Task: estimate the HSE06 result for Sn2MgCa2Li2Te6 (R3m).
Answer: computed minimum direct energy gap 1.27 eV

Task: estimate the HSE06+D3 result for Bi2GeS4 (R-3m).
Answer: enthalpy of formation -0.33 eV atom⁻¹

Task: estimate the r2SCAN result for HfPtGa (F-43m).
Answer: volume per atom 19.6 A^3/atom

Task: estimate the HSE06, as a correction to r²SCAN+rVV10 result for the (11-20) surface of Al2Si7C7N2 (P3m1) (against: TiO2).
Answer: HSE06 ionization potential 5.47 eV and electron affinity χ calculated with HSE06 4.36 eV

Task: estimate the r²SCAN+rVV10 result for indium aluminum antimonide (InAl2Sb3) (P6_3mc).
Answer: net magnetization 0.00 Bohr magnetons per atom

Q: What does r²SCAN+rVV10 give for the (120) surface of indium gallium arsenide (In4GaAs5) (I-4)?
A: The surface energy σ is 0.72 J/m².

Q: What does r2SCAN give for the (100) surface of TaCu5Pm2Ba4O14 (P4/mbm) (remark: 4f levels left out)?
A: The ionization potential (IP) is 4.92 eV.

Task: estimate the r2SCAN result for ZnCdGe2O6 (C2/c).
Answer: calculated density 5.84 g/cm³, energy relative to competing phases 13 meV atom⁻¹ and crystal binding energy relative to isolated atoms 4.43 eV atom⁻¹

Task: estimate the the study of adsorption in HSE06+D4 (starting from r²SCAN's structures) result for the (100) surface of indium rhodium sulfide (In3RhS6) (Fdd2) (slab: large).
Answer: E_ads(H) from HSE06+D4 0.06 eV

Task: estimate the r²SCAN+rVV10 result for Mg2Sb3I (C2/c).
Answer: total (electronic + ionic) dielectric constant ε_0 for screening of a point charge 10.8

Q: What does r2SCAN give for RbCuO2 (Cmcm)?
A: The bulk modulus B_0 is 38 GPa.

Q: What does r2SCAN give for hafnium zirconium oxide (HfZrO4) (P-1)?
A: The enthalpy of formation is -3.74 eV atom⁻¹.

Q: What does r2SCAN give for the (110) surface of zinc tin sulfide (Zn2SnS4) (I-4)?
A: The surface energy σ is 0.74 J/m².

Q: What does r²SCAN+U (on a learned potential's structures, which DFT didn't relax again where its forces were small, with any size correction from that potential's own relaxations) give for manganese iron oxide (MnFeO2) (C2/m) (ion: H, by: interstitial, directions: 1) (remark: here with no correction for the supercell's size)?
A: The interstitial H migration barrier along the lowest-energy path is 0.37 eV.

Q: What does r2SCAN give for the Hf-Zr-Ru-Pd compound HfZr2Ru2Pd2 (I4/mmm)?
A: The G-modulus is 73 GPa and the modulus of elasticity in tension is 194 GPa.

Q: What does HSE06 give for calcium neodymium aluminum oxide (CaNdAlO4) (I4mm) (remark: 4f moments left out)?
A: The net magnetization is 0.00 Bohr magnetons per atom.

Task: estimate the r2SCAN result for the (101) surface of BaZnS2 (Pnma).
Answer: surface energy σ 0.48 J/m²

Q: What does r2SCAN give for MnAl6 (Cmcm)?
A: The net magnetization is 0.00 Bohr magnetons per atom.

Q: What does r2SCAN give for Ta36AuSi17C18 (P-6m2)?
A: The G-modulus is 117 GPa and the modulus of elasticity in tension is 300 GPa.

Q: What does an optimally tuned hybrid with spin-orbit coupling give for potassium zinc oxide (K2Zn3O4) (C2/c)?
A: The computed band gap is 4.05 eV.

Task: estimate the r²SCAN+U result for Sr2Fe2O5 (Ima2).
Answer: computed band gap 2.28 eV
In experiments on Sr2Fe2O5 (Ima2), the band gap is 2.0 eV (film, optical transmission edge).

Task: estimate the r2SCAN result for TiZn2Sr4BaN6 (P4/nmm).
Answer: enthalpy of formation -0.94 eV atom⁻¹

Task: estimate the r²SCAN+rVV10 result for the (10-12) surface of InRh12Sb10Se13 (P3).
Answer: surface energy σ 1.36 J/m²

Q: What does r²SCAN+rVV10 give for potassium vanadium oxide (KV3O8) (Pc)?
A: The G-modulus is 18 GPa and the modulus of elasticity in tension is 45 GPa.